Calculations on Ag3KTeSe (space group P-1) with r²SCAN+rVV10 yield a net magnetization of 0.00 μ_B/atom.
With r²SCAN+U+rVV10, we obtain for quadruple perovskite Sn4Cu3SrO12 a modulus of rigidity of 100 GPa and a Young's modulus of 257 GPa.
With DFT (r2SCAN), we obtain for the Nb2Sr3O7 (103) surface (space group I4/mmm) a workfunction of 2.78 eV.
Calculations on GaCuSeS (space group I2_12_12_1) with hybrid DFT (HSE06) yield a calculated band-gap energy of 1.74 eV. Experiment gives GaCuSeS (I-42d) an optical gap of 1.92 eV (temperature not clearly stated, probably 77 K, absorption).
Calculations on MgGe2Sb2 (space group Cmcm) with r²SCAN+rVV10 yield a mean atomic volume of 24.6 A^3/atom.
Calculations on rock-salt LaTe (space group Fm-3m) with Ziman's formula (on r²SCAN's electron-phonon coupling, with PBEsol's spin-orbit correction) yield a temperature coefficient of the phonon-limited resistivity at 300 K (r2SCAN, with any spin-orbit correction) of 0.341 % per K.
With r²SCAN+rVV10, we obtain for Ga2Ge2O7 (space group C2/c) an E_f of -1.95 eV/atom.
With DFT (PBEsol), we obtain for Al2Ge2O7 (space group C2/c) a B_0 of 109 GPa.
With r²SCAN+rVV10, we obtain for InSm2Ge2 (space group P4/mbm) a mean atomic volume of 23.5 A^3/atom. In experiments on InSm2Ge2 (P4/mbm), the volume is 23.23 Å³/atom (120 K, diffraction).
Calculations on InSb2Se4 (space group R-3m) with Meep, on r²SCAN+rVV10 yield a wire-grid polarisation extinction ratio for 193 nm light of 9.6 dB and a wire-grid polarizer transmittance at 193 nm of 23 %.
With DFT (r2SCAN), we obtain for the Fe5Ge2 (112) surface (space group C2/m) a workfunction of 4.58 eV.
With Boltzmann equation in r²SCAN, we obtain for Hf2AlN MAX phase (space group P63/mmc) a relative coherence contribution to the lattice thermal conductivity at 300 K (BTE, r2SCAN) of 0.25 % and a ⟨Γ/ω⟩ (phonon BTE, r2SCAN, 300 K) of 0.63 %.
With hybrid DFT (HSE06), we obtain for CsLaCdTe3 (space group Cmcm) a calculated smallest direct band-gap energy E_g,dir of 2.45 eV.
With r²SCAN+rVV10, we obtain for InSbSe4 (space group P2/m) a mean atomic volume of 26.0 A^3/atom.
With r²SCAN+U, we obtain for the Mg2GeO4 (100) surface (space group Pnma) a surface energy σ of 1.14 J m⁻².
With r²SCAN with independent particles and HSE06's gap, at 589 nm, we obtain for 2H-ScCuO2 (gap: HSE06, wavelength: 589, thickness: 500) a refractive index n at 589 nm (below the direct band gap) of 2.30 and a refractive-index anisotropy Δn at 589 nm (when below the direct energy gap) of 0.205.